crystal & symmetry & experiment & theory & result \\
\hline
Co$_{5}$PdPt$_{6}$ & Cmmm, #65 & - & DFT-r2SCAN & mean Bader basin volume (Co) 10.0 Å³; mean Bader basin volume (Pd) 14.2 Å³; mean Bader basin volume (Pt) 16.8 Å³ \\
Ba2Pd3As2 & P21/c & - & r²SCAN+rVV10 & field gradient Vzz (Ba) -5.10 ×10²¹ V/m²; field gradient's asymmetry (Ba) 0.63; quadrupole coupling size (Ba) 29.1 MHz; highest NQR line (Ba) 15.5 MHz; field gradient Vzz (As) -10.2 ×10²¹ V/m²; field gradient's asymmetry (As) 0.81 \\
MgPdAl2 & Pnma & - & DFT-r2SCAN & mean Bader basin volume (Mg) 6.4 Å³; mean Bader basin volume (Pd) 35.6 Å³; mean Bader basin volume (Al) 13.2 Å³ \\
Cs$_{3}$Au$_{2}$Br$_{11}$ & P2$_{1}$/c, #14 & volume = 35.62 Å³/atom (diffraction) & r²SCAN+rVV10 & volume 35 Å³/atom \\
Mg$_{5}$Si$_{3}$ & P4/ncc, #130 & - & DFT-HSE06 & computed band gap 0.0 eV \\
Ir$_{2}$Si$_{3}$ & P6$_{3}$/mmc, #194 & - & DFT-r2SCAN & reflectance (450 nm) 41 %; reflectance (550 nm) 44 %; reflectance (633 nm) 46 %; reflectance (650 nm) 47 % \\
Rh$_{2}$AgGa$_{2}$ & P4/mbm, #127 & - & DFT-r2SCAN & mean Bader basin volume (Rh) 17.0 Å³; mean Bader basin volume (Ag) 16.7 Å³; mean Bader basin volume (Ga) 11.6 Å³ \\
La$_{2}$CoPtO$_{6}$ & R$\bar{3}$, #148 & - & r²SCAN+U & bulk over shear modulus 3.01; longitudinal sound speed 5.45 km/s; transverse sound speed 2.61 km/s; mean sound speed 2.94 km/s; Debye temperature 377 K; minimum lattice thermal conductivity 1.1 W/(m K) \\